Calculated properties

Ag7Sn (space group Fm-3m) by GAM -> volume 19.6 Å³/atom
Na2GeCl4 (space group Cmmm) by DFT-r2SCAN -> volume 25.2 Å³/atom
Fe3Co4Ge (space group P4/mmm), at 2 GPa by DFT-HSE06 -> volume 11.7 Å³/atom
ordered Ba0.5Sr0.5Ge2P2 (space group P2/m) by r2SCAN+rVV10 -> volume 22.6 Å³/atom
Cu2CdPbS2Se2 (space group Fmm2) by DFT-r2SCAN -> volume 23.7 Å³/atom
Ag3Zn2Al (space group Cmmm) by r2SCAN+D3(BJ)-ATM+SOC -> volume 15.5 Å³/atom
Ta3NbN4 (space group P-6m2) by PET-MAD-S 1.6 (machine-learned potential) -> volume 10.8 Å³/atom
Cu3VS3Se (space group R3m), +0.75% uniaxial strain along [11-20] by DFT-r2SCAN -> volume 20.0 Å³/atom
HfTaGaC (space group P-3m1) by AM05 -> volume 14.8 Å³/atom
GaAl2N3 (space group Imm2) by DFT-PBEsol -> volume 10.8 Å³/atom
MgIrZn (space group Amm2) by DFT-PBEsol -> volume 14.5 Å³/atom
CoZn (space group Pm-3m) by LAK -> volume 12.6 Å³/atom
CsLaS2 (space group R-3m) by PBEsol+U -> volume 31.5 Å³/atom
Zn4SeS2Te (space group Cm) by DFT-HSE06 -> volume 22.9 Å³/atom
CN2OS2 (space group P212121), at 2 GPa by rVV10 -> volume 15.4 Å³/atom
orthorhombic CuTe, +4.5% biaxial strain in the (001) plane by DFT (LDA) -> volume 21.8 Å³/atom; vs experiment: unstrained CuTe (Pmmn): volume 22.45 Å³/atom (diffraction)
Pb2CdS3 (space group Immm), +4.5% biaxial strain in the (001) plane by DFT-r2SCAN -> volume 25.9 Å³/atom
HfTi3O8 (space group Pm) by DFT-PBEsol -> volume 17.4 Å³/atom
Pt3Pd (space group I4/mmm), -1.5% biaxial strain in the (001) plane by r2SCAN+SOC -> volume 15.0 Å³/atom
RuRh3Al4 (space group P4/mmm) by DFT-r2SCAN -> volume 13.2 Å³/atom
MgPt2Co (space group C2/m) by SOGGA -> volume 13.8 Å³/atom
La4AsPBr4 (space group C2/m) by BEEF-vdW -> volume 33.9 Å³/atom
ordered Zn0.75Cd0.25Se0.25S0.5Te0.25 (space group Cm) by PET-OMat-S (machine-learned potential) -> volume 24.8 Å³/atom
Cu4SeO (space group P-43m) by DFT-PBEsol -> volume 16.9 Å³/atom